Calculated properties

Hf$_{2}$NTi (space group P6$_{3}$/mmc) / MACE-MPA-0 (machine-learned potential) / lowest zone-center optical phonon frequency (negative if imaginary) 37.09 1/cm
β-gallium oxide (space group C2/m), uniaxial [100] strain of -1.6% / DFT-PBEsol (remark: without LO-TO splitting) / ω$_{max}$(Γ) 734 1/cm; vs experimental value: Ga2O3 (C2/m): highest zone-centre phonon 767 cm⁻¹ (at room temperature, by Raman scattering, on a single crystal)
Ti2NbSb (space group P4/mmm) / DFT (LDA) / formation energy -0.41 eV/atom
EuInAlGe2 (space group P3m1) / DFT-PBEsol / formation energy -0.39 eV/atom
Ru$_{5}$W$_{3}$ (space group P$\bar{6}$m2) / rev-vdW-DF2 (remark: doubtful: it includes the strain energy of another functional's geometry) / formation energy 0.08 eV/atom
AgNb$_{5}$ (space group Cmmm), using the Nb$_{5}$Cu cell parameters / DFT-HSE06 (remark: without LO-TO splitting) / ω$_{max}$(Γ) 254 1/cm
RbAgSc2S4 (space group P-6m2) / PET-OMAD-S (machine-learned potential) / cell volume per atom 21.0 A^3/atom
CaO$_{4}$Ru (space group I4$_{1}$/a), -1% biaxial strain parallel to (001) / DFT-PBEsol / cell volume per atom 12.5 A^3/atom